Simulation summary

With r2SCAN, we obtain for the (010) surface plane of CsRbPdSe2 (Imm2) (15.2 Å thick) an ionisation energy of 4.0 eV. Calculations on the (100) surface plane of NaAuO2 (sodium aurate) (Cmcm) (7.2 Å thick) with HSE06 yield an electron affinity (EA) of 3.0 eV. Calculations on the (100) surface plane of Cs2TlCl5 (I4mm) (19.3 Å thick) with HISS+SOC yield a calculated lowest direct bandgap of 4.051 eV. With HSE06+BSE, we obtain for the (11-20) surface plane of HfTeH2 (R3m) (5.3 Å thick) an exciton binding energy (lowest direct state) of 0.606 eV and an E_opt (first bright exciton) of 1.106 eV. With r2SCAN, we obtain for the (110) surface plane of FeAl (iron monoaluminide) (Imma) (9.6 Å thick) a total magnetic moment per atom of 1.2 μB/atom. With vdW-DF2, we obtain for the (001) surface plane of Rh6Zn5B (Immm) (6.1 Å thick) (remark: doubtful: it includes the strain energy of another functional's geometry) a surface formation energy of 0.9 J/m2. With r2SCAN, we obtain for the (100) surface of MgSnN2 (Pna21) (11.8 Å film) an electron affinity (EA) of 4.3 eV. Calculations on the (110) surface plane of RhAuCuZn (F-43m) (10.6 Å thick) with HSE06 (remark: doubtful: it includes the strain energy of another functional's geometry) yield a surface formation energy of 1.4 J/m2. With PBEsol, we obtain for a neutral Al vacancy (V_{Al}) (next to 2 Ag, 4 Al and 6 Ti) in Ti3AgAl4 (P2/m) (32-atom cell, chemical potentials of the pure elements) a formation energy E_f of 2.5 eV. Calculations on Rb2NbF2Br4 (C2/m) with PBEsol yield a V/N of 29 Å³/atom. With GW (G0W0 from r²SCAN), we obtain for TiO2-II (Pbcn) a calculated largest energy gap near the Fermi level of 4.106 eV and a calculated gap between the highest occupied and lowest unoccupied levels of 4.106 eV. Experiment gives TiO2 (Pbcn) a band gap of 3.18 eV (powder, nanostructure, valence-loss EELS and UV-VIS diffuse reflectance). With r2SCAN, we obtain for the (11-20) surface plane of MgSc2Se (R-3m) (9.0 Å thick) a ⟨dNN⟩ of 2.731 Å, a film thickness t from the outermost nuclear positions of 7.857 Å and a shortest interatomic distance of 2.593 Å. With SevenNet-l3i5 (machine-learned potential), we obtain for a neutral Te vacancy (V_{Te}) (next to 2 Cd, 1 Hg and 1 Zn) in Cd3HgZn2Te6 (Pm) (24-atom cell, chemical potentials of the pure elements) a formation energy E_f of 1.7 eV. With r²SCANh, we obtain for Br replacing P (Br_{P}) in chalcopyrite zinc germanium phosphide (1 out of 16) a calculated gap between the highest occupied and lowest unoccupied levels of 0.827 eV. With SevenNet-0 (machine-learned potential), we obtain for Ta replacing In (Ta_{In}) in B1 indium arsenide (1 out of 16) a substitutional energy of -0.8 eV. With HSE06, we obtain for the (110) surface plane of Sc4Te4Se (C2/m) (7.5 Å thick) (remark: doubtful: it includes the strain energy of another functional's geometry) a surface formation energy of 0.9 J/m2. Calculations on the (100) surface plane of SrAuP (I-4m2) (6.4 Å thick) with HSE06 (remark: doubtful: it includes the strain energy of another functional's geometry) yield a surface formation energy of 1.0 J/m2. With B3PW91, we obtain for a neutral Ga vacancy (site 1 of 2) in Mg3Ga2Si3N8 (P-4) (32-atom cell) a calculated largest energy gap near the Fermi level of 1.538 eV, a calculated gap between the highest occupied and lowest unoccupied levels of 1.034 eV, a total spin moment per cell of 3 μ_B and a maximum site-projected spin moment of 0.473 μ_B. With HSE06, we obtain for CaHgBr2 (R-3m) a calculated E_gap of 3.9 eV. Calculations on Zr replacing Hf (Zr_{Hf}) in Hf2Ni3Cu4 (C2/m) (1 out of 8) with r²SCAN+rVV10 yield an electronic DOS in a window of about ±0.4 eV centered on the Fermi energy of 0.505 states/eV per atom. Calculations on the (100) surface plane of K2CdGeO4 (I-4) (8.8 Å thick) with HSE06 yield a surface formation energy of 0.5 J/m2. Calculations on the (110) surface plane of Ti8Ir2Ga (C2/m) (8.2 Å thick) with r²SCAN-L (remark: doubtful: it includes the strain energy of another functional's geometry) yield a surface formation energy of 2.0 J/m2. With PET-OMat-S (machine-learned potential), we obtain for Cu2Fe2Co2SnGe3 (Pmm2) a modulus of rigidity (Hill average) of 73.96 GPa, an E_Hill of 186.9 GPa, a highest zone-center phonon frequency of the computed cell of 303.4 cm⁻¹, a mixing energy relative to CuFeCoGe2 and CuFeCoSn2 in the Pmma structure of 18.65 meV per atom, a polycrystalline Poisson's ratio ν (Hill average) of 0.264 and a polycrystalline longitudinal sound velocity of 5.237 km s⁻¹. With HSE06, we obtain for the (10-10) surface plane of CrPdP (P-62m) (21.9 Å thick) (remark: doubtful: it includes the strain energy of another functional's geometry) a surface formation energy of 1.3 J/m2. With PBEsol, we obtain for CaY2O4 (Fd-3m) a bulk modulus of 121 GPa. With HSE06, we obtain for a neutral Tl vacancy (V_{Tl}) in a sheet of RuTlOCl4 (supercell size: 28 atoms) an electronic DOS in a window of about ±0.4 eV centered on the Fermi energy of 0.295 states/eV per atom. Calculations on In3GaAl4Sb3As5 (Pm) with r2SCAN yield a CBM effective mass of 0.08 m₀. Calculations on a neutral In vacancy (site 1 of 2) in ScIn2Al2N5 (Cm) (30-atom cell, from the pure elements) with LDA (remark: doubtful: it includes the strain energy of another functional's geometry) yield a formation energy E_f of 4.5 eV. Calculations on the (100) surface plane of Cs2SnCl2I2 (I4/mmm) (13.8 Å thick) with r2SCAN yield an ionisation energy of 4.8 eV. With HSE06+D3(BJ), we obtain for a neutral Zr-on-Hf antisite in HfZrSSe3 (P-3m1) (48-atom cell) a calculated largest energy gap near the Fermi level of 0.965 eV and a calculated gap between the highest occupied and lowest unoccupied levels of 0.965 eV. Calculations on the (110) surface plane of MgPd2Ga (Fm-3m) (6.5 Å thick) with LDA (remark: doubtful: it includes the strain energy of another functional's geometry) yield a surface formation energy of 1.3 J/m2. With r2SCAN, we obtain for Ta5W2CN6 (P3m1) an a-axis length of 2.938 Å and a c-axis lattice parameter of 20.04 Å.